Computed values

According to DFT-PBEsol, Sn5Te6 (space group C2/m) (temperature: 300) has a share of the heat-carrying phonons' scattering that is by four-phonon collisions at 300 K by the Boltzmann equation in PBEsol of 13.0 % and a free path beyond which half of the heat is carried at 300 K by the Boltzmann equation in PBEsol of 12.9 nm.
At the DFT (r2SCAN) level, TiSn3O8 (space group Immm) shows an electronic permittivity by r2SCAN of 4.66.
According to r²SCAN+rVV10, harmonic, ordered Mg0.2Cd0.8Te (space group I-4, tetragonal) (element: Te) has a lowest optical phonon at Γ (negative if imaginary) by r2SCAN of 40 cm⁻¹, a highest phonon at Γ without the LO shift by r2SCAN of 249 cm⁻¹, a lowest phonon among the waves that double the cell (negative if imaginary) by r2SCAN of 27 cm⁻¹, a most imaginary phonon (negative, or 0 if there is none) by r2SCAN of 0 cm⁻¹, a top of the phonon spectrum by r2SCAN of 258 cm⁻¹ and a mean phonon frequency by r2SCAN of 113 cm⁻¹.
According to hybrid DFT (HSE06), InSb3Te6 (space group P2_1/m, monoclinic) has a theoretical least direct gap of 0.53 eV.
When YVO4 (I41/amd) is measured, the thermal conductivity is 8.9 W/(m K) (in the basal plane, 295 K, quasi-one-dimensional flash method). According to DFT (r2SCAN), zircon-type YVO4 (temperature: 300) has a lattice thermal conductivity in its best direction at 300 K by the Boltzmann equation in r2SCAN of 11.30 W/(m K), a mean lattice thermal conductivity with one isotope of each element at 300 K by the Boltzmann equation in r2SCAN of 9.14 W/(m K), a share of the heat-carrying phonons' scattering that is by four-phonon collisions at 300 K by the Boltzmann equation in r2SCAN of 8.8 %, a free path beyond which half of the heat is carried at 300 K by the Boltzmann equation in r2SCAN of 24.1 nm, a lattice thermal conductivity along a at 300 K by the Boltzmann equation in r2SCAN of 8.04 W/(m K) and a lattice thermal conductivity along b at 300 K by the Boltzmann equation in r2SCAN of 8.04 W/(m K).
At the DFT (r2SCAN) level, the (10-17) facet of Fe7Pt6 (space group R-3m, rhombohedral) shows a work function of 4.62 eV.
At the r²SCAN+rVV10 level, Li6Si2O7 (space group P-421m) shows a density of 2.46 g/cm³, an energy above competing phases of 17 meV/atom and a cohesive energy of 5.26 eV/atom.
At the harmonic phonons in HSE06 (as a correction to r²SCAN's) level, MgPtO3 (space group R3c, rhombohedral) shows a mean phonon frequency by HSE06 of 419 cm⁻¹, a zero-point energy by HSE06 of 77.9 meV per atom, a lowest phonon among the waves that double the cell (negative if imaginary) by HSE06 of 113 cm⁻¹, a top of the phonon spectrum by HSE06 of 708 cm⁻¹, a root-mean-square displacement of O along one axis at 0 K by HSE06 of 0.049 Å and a mean force constant of O by HSE06 of 271 N/m.
At the r²SCAN+rVV10 level, Rh3Pd2 (space group R-3m, rhombohedral) shows a density of 12.36 g/cm³, an energy above competing phases of 30 meV/atom, a cohesive energy of 5.24 eV/atom and a states at Fermi level of 1.29 per eV per atom.
According to r²SCAN with spin-orbit coupling, by independent particles and with the shift to HSE06's gap, where absorption reaches 1 per μm, Bi12TiO20 (space group I23) (gap: HSE06, wavelength: 633, thickness: 500) (remark: by direct transitions alone, 0.28 eV above the indirect gap) has a photon energy at which absorption reaches 1 per μm with spin-orbit coupling of 3.52 eV.
According to DFT (r2SCAN), BaPt2O6 (space group P-31m, trigonal) has a density of 7.50 g/cm³, an energy above competing phases of 45 meV/atom, a cohesive energy of 4.53 eV/atom and a states at Fermi level of 0.08 per eV per atom.
Experimentally, Gd2Sn2O7 (Fd-3m) has a band gap of 4.9 eV (experimental value quoted from Pei et al.). According to DFT (r2SCAN), pyrochlore Gd2Sn2O7 has a theoretical band gap of 3.61 eV.